MACE-MPA-0 (machine-learned potential) gives LiAlPtSn in F-43m a bulk elastic modulus of 87 GPa.
MACE-MPA-0 (machine-learned potential) predicts that LuIn3 in Pm-3m (cell parameters taken from LaIn3) has a bulk elastic modulus of 25 GPa.
DFT (PBE) predicts that LaIn2Sn in P4/mmm has a bulk elastic modulus of 52 GPa.
DFT-LDA predicts that 2H delafossite CuAlO2 has a bulk elastic modulus of 197 GPa. Experiment gives CuAlO2 (R-3m) a bulk modulus of 200 GPa (high-pressure X-ray diffraction).
PET-OMat-S (machine-learned potential) predicts that Ta2WCN2 in P-6m2 has a bulk elastic modulus of 333 GPa.
MACE-MPA-0 (machine-learned potential) gives HfPd in Pm-3m a bulk elastic modulus of 137 GPa.
PET-OMat-S (machine-learned potential) gives MgGdFe4 in F-43m (remark: not the ground state) a bulk elastic modulus of 58 GPa.
PET-OMat-S (machine-learned potential) gives Cd2BeS2Se in P3m1 a bulk elastic modulus of 55 GPa.
r2SCAN meta-GGA gives GeSi7 in P-4m2 a bulk elastic modulus of 94 GPa.
DFT (PBE) predicts that Rh in Fm-3m has a bulk elastic modulus of 259 GPa. When Rh (Fm-3m) is measured, the bulk modulus is 270.4 GPa (298 K, isothermal).
MACE-MPA-0 (machine-learned potential) predicts that Mn2GaAlPb2 in P4mm has a bulk elastic modulus of 36 GPa.
MACE-MPA-0 (machine-learned potential) predicts that TiFe3B4 in Pm has a bulk elastic modulus of 221 GPa.
PET-MAD-S 1.6 (machine-learned potential) gives V2H in C222 a bulk elastic modulus of 171 GPa. When VH0.5 (alloy) is measured, the bulk modulus is 193.5 GPa (298 K, DAC XRD compression).
DFT (PBEsol) gives face-centered cubic Ru a bulk elastic modulus of 344 GPa. Experimentally, Ru (P63/mmc) has a bulk modulus of 320.8 GPa (298 K, isothermal).
DFT (PBE) predicts that GaAlAs2 in P3m1 has a bulk elastic modulus of 64 GPa.
PET-OMat-S (machine-learned potential) predicts that L12 NbRu3 has a bulk elastic modulus of 250 GPa.